Calculations on orthorhombic NbTa$_2$W$_3$ (Cmm2, no. 35) with PBEsol yield an energy of formation of 0.0 eV per atom. Calculations on tetragonal RbTl$_2$NbSe$_4$ (I$\bar{4}$2m, no. 121) (pressurized to 2 GPa) with HSE06 yield a computed smallest direct gap of 2.555 eV. With r²SCAN+rVV10, we obtain for monoclinic SnSi$_3$Ge$_6$ (Cm, no. 8) (+2.25% shear, axes [010] and [100]) a computed band gap of 0.5 eV. Calculations on rhombohedral BeMg$_4$SSe$_4$ (R3m, no. 160) with HSE06 yield a computed smallest direct gap of 3.596 eV, a hole mass (harmonic mean over directions) of 0.644 m_e, a shear modulus (Hill average) of 19.78 GPa, a Young's modulus (Hill average) of 52.94 GPa, an elastic constant C11 of 82.89 GPa and an elastic constant C12 of 39.70 GPa. Calculations on tetragonal ScAuAg (I4mm, no. 107) (uniaxial strain ε = +1% along [110]) with LDA yield a volume of 17 Å³ per atom. With PBEsol, we obtain for half-Heusler ZrIrSb a volume of 21 Å³ per atom. With r2SCAN, we obtain for Ba2Cd2Au4LiZn (C222) a lowest optical phonon at the zone centre (negative if imaginary) of 32.69 cm⁻¹. Calculations on tetragonal TiIr$_5$P (P4/mmm, no. 123) with LDA (VWN) yield a density of states within about 0.2 eV of the Fermi level of 0.521 states/eV per atom. With r2SCAN, we obtain for tetragonal CdMg$_4$S$_4$Se (I$\bar{4}$m2, no. 119) ((110) plane strained biaxially by -3%) (remark: without LO-TO splitting) a top optical phonon of 401 cm⁻¹. With r2SCAN, we obtain for orthorhombic Au$_3$NbSe$_2$Te$_2$ (Cmm2, no. 35) (lattice parameters set to Ag$_3$NbSe$_2$Te$_2$ values) a lowest optical phonon at the zone centre (negative if imaginary) of 31.00 cm⁻¹, a mean electronic relative permittivity of 8.213 and a long-wavelength refractive index (mean over directions) of 2.866. With HSE06, we obtain for Al2GeSe (I-42d) (on the lattice of Al2GeS) a computed band gap of 1.6 eV. With PBE0, we obtain for orthorhombic GeSn$_3$O$_8$ (Pmmm, no. 47) (lattice parameters set to HfSn$_3$O$_8$ values) a computed band gap of 2.6 eV. With HSE06, we obtain for Sc2TaRu3Si3 (Amm2) a volume of 15 Å³ per atom. With TPSS, we obtain for rhombohedral Ga$_3$Al$_2$N$_4$P (R3m, no. 160) a computed band gap of 0.0 eV. Calculations on orthorhombic Rh$_2$CdHg$_3$ (Cmmm, no. 65) with WC yield a density of states within about 0.2 eV of the Fermi level of 0.379 states/eV per atom. Calculations on orthorhombic Zr$_2$CO (Pmma, no. 51) with rSCAN yield a density of states within about 0.2 eV of the Fermi level of 0.257 states/eV per atom. Calculations on tetragonal Ba$_2$AuSb (P4/mmm, no. 123) with PBEsol yield a density of states within about 0.2 eV of the Fermi level of 0.342 states/eV per atom, a mean Fermi velocity of 5.003 10⁵ m/s and an energy relative to the Fm-3m structure of 85.35 meV/atom. With PET-MAD-S 1.6 (machine-learned potential), we obtain for monoclinic CaOF (C2/m, no. 12) a volume of 13 Å³ per atom. With r2SCAN, we obtain for orthorhombic rubidium (Rb) (Fddd, no. 70) a volume of 97 Å³ per atom. When Rb (Im-3m) is measured, the volume is 87.10 Å³/atom (5 K, diffraction). With r2SCAN, we obtain for tetragonal SrMgHgN$_2$ (I4mm, no. 107) (remark: without LO-TO splitting) a top optical phonon of 663 cm⁻¹. With SOGGA, we obtain for BaSi2 (P4332) (-2.4% biaxial strain in the (001) plane) a volume of 24 Å³ per atom. As measured, unstrained BaSi2 (P-3m1) has a volume of 25.20 Å³/atom (diffraction). Calculations on tetragonal CaYS$_2$ (P4/mmm, no. 123) with HSE12s yield a density of states within about 0.2 eV of the Fermi level of 0.255 states/eV per atom and a mean Fermi velocity of 8.955 10⁵ m/s. Calculations on monoclinic Fe$_6$Co$_4$NiPt (C2/m, no. 12) with LDA yield a net moment of 1.9 μB per atom. With r2SCAN, we obtain for tetragonal LaRu$_2$SiAs (I4mm, no. 107) ((001) plane strained biaxially by +0.5%) a lowest optical phonon at the zone centre (negative if imaginary) of 113.1 cm⁻¹.